Benchmark for Y3Sc2Ga3O12 (Ia-3d)

### Static dielectric constant
| source | value | notes |
|---|---|---|
| measured | 12.94 | two-terminal capacitance |
| r²SCAN | 14.7 | calculated |

### Density
| source | value | notes |
|---|---|---|
| measured | 5.2 g/cm³ | garnet |
| r²SCAN | 5.18 g/cm³ | calculated |
| HSE06 | 5.19 g/cm³ | calculated |
| GGA-PBEsol | 5.24 g/cm³ | calculated |